compound; space group; system; functional; remark; result; experiment
tetragonal YAuTe2; P-421m; -; DFT (r2SCAN); -; net spin moment 0.00 μB per atom; -
tetragonal Al2CTe; I-42d; -; r2SCANh; -; theoretical band gap 1.55 eV; -
orthorhombic Sr2CaF6; Immm; -; r2SCAN+rVV10; -; V/N 15.0 Å3/atom; -
tetragonal Bi7Ga16MoS32; I4; -; DFT (r2SCAN); the magnetic order is undecided; "largest atom-resolved magnetic moment 2.17 μ_B; saturation magnetization 0.03 T; E(lowest non-FM order) − E(FM) 0.0 meV per magnetic atom"; -
monoclinic Tb2(CN2)3; C2/m; -; DFT (r2SCAN); -; "density 5.13 g/cm^3; E_compound − E_competing phases -231 meV atom⁻¹"; -
hexagonal cesium magnesium triiodide (CsMgI3); P63/mmc; -; r2SCAN+rVV10; -; V/N 40.2 Å3/atom; -
trigonal Ni8Zn; P-31m; -; r2SCAN+rVV10; -; B0 210 GPa; -
BaSn2Br6; P-31m; -; HSE06+D3; -; net spin moment 0.00 μB per atom; -
triclinic BaGa2SiS6; P1; -; DFT (r2SCAN); -; V/N 23.3 Å3/atom; -
Ti6Ga2O; Fm-3m; -; DFT (r2SCAN); -; V/N 14.7 Å3/atom; -
orthorhombic Sr2Fe2O5; Pbam; -; hybrid DFT (HSE06); -; theoretical band gap 3.71 eV; Sr2Fe2O5 (Ima2): band gap = 2.0 eV (film, optical transmission edge)
TiFe5; Cmmm; (201) surface; DFT (r2SCAN); -; surface energy σ 2.46 J/m2; -